When CoVSe4 (space group Cmmm) (at 7.5 GPa) is calculated with AM05, the volume is 17.4 Å³ per atom.
When MoV2NbC4 (space group Pmm2) (at 5 GPa) is calculated with PBEsol, the volume is 9.8 Å³ per atom.
When HfZrS4 (space group P-4m2) is calculated with PBEsol, the volume is 19.9 Å³ per atom.
When MoSSe (space group P-3m1, trigonal) is calculated with rev-vdW-DF2, the volume is 18.9 Å³ per atom.
We ran r2SCAN on Al4NP2Sb (space group P-4m2, tetragonal) and found that its volume is 19.1 Å³ per atom.
We ran PET-OMAD-S (machine-learned potential) on Ba2ZrTiO6 (space group Fm-3m, cubic) and found that its volume is 13.5 Å³ per atom.
When TlBi (space group Pm-3m, cubic) is calculated with PBEsol, the volume is 29.3 Å³ per atom.
When Ta2O5 (space group Cmmm, orthorhombic) (+1.6% (001) biaxial strain) is calculated with PBEsol, the volume is 14.2 Å³ per atom. Measurements on unstrained Ta2O5 (Pmmm) find a volume of 12.73 Å³/atom (diffraction).
We ran PBEsol on Cu2NiSn (space group Amm2) and found that its volume is 13.3 Å³ per atom. In the lab, Cu2NiSn (Fm-3m) shows a volume of 13.26 Å³/atom (diffraction).
We ran PBEsol on TiCu (space group P3m1, trigonal) and found that its volume is 13.9 Å³ per atom. Experiment gives TiCu (P4/mmm) a volume of 14.08 Å³/atom (diffraction).
We ran CHGNet 0.3.0 (machine-learned potential) on Mn6O (space group P-31m) (remark: doubtful: it relaxed to a cell whose proportions differ from the given one's by over 8%) and found that its volume is 10.3 Å³ per atom.
We ran LDA on NbSbCl (space group R3m, rhombohedral) and found that its volume is 22.1 Å³ per atom.
We ran PBEsol on W4GaAlC2 (space group P-6m2, hexagonal) and found that its volume is 13.1 Å³ per atom.
We ran PBE on NbV3O8 (space group Cmmm, orthorhombic) and found that its volume is 10.5 Å³ per atom.
We ran PBE on chalcopyrite AgInSe2 (space group I-42d, tetragonal) and found that its volume is 28.8 Å³ per atom. Experiment gives it a volume of 27.00 Å³/atom (diffraction).
When rock salt GaTe (space group Fm-3m, cubic) is calculated with LDA, the volume is 24.1 Å³ per atom. Experimentally, GaTe (C2/m) has a volume of 29.94 Å³/atom (diffraction).
When Ni2H (space group R-3m, rhombohedral) is calculated with PBE, the volume is 7.9 Å³ per atom.
We ran PBE on ordered InP0.8As0.2 (space group I-4, tetragonal) (P = 6 GPa) and found that its volume is 24.7 Å³ per atom.
When Al3As3N8 (space group Pm, monoclinic) is calculated with PBE, the volume is 12.1 Å³ per atom.
When Sr2TiSnO6 (space group I4/m, tetragonal) is calculated with PBEsol, the volume is 12.5 Å³ per atom.
We ran PBE on ZrSi3O8 (space group P3m1, trigonal) and found that its volume is 20.2 Å³ per atom.
We ran PET-OMAD-S (machine-learned potential) on Zr2Ti4NbN7 (space group R-3m) and found that its volume is 10.2 Å³ per atom.
When Ta3VO10 (space group Pm, monoclinic) is calculated with PET-OMAD-S+D3(BJ) (machine-learned potential), the volume is 13.0 Å³ per atom.
When CuZnO2 (space group P-4m2, tetragonal) (+1% (001) biaxial strain) is calculated with PBE, the volume is 12.0 Å³ per atom.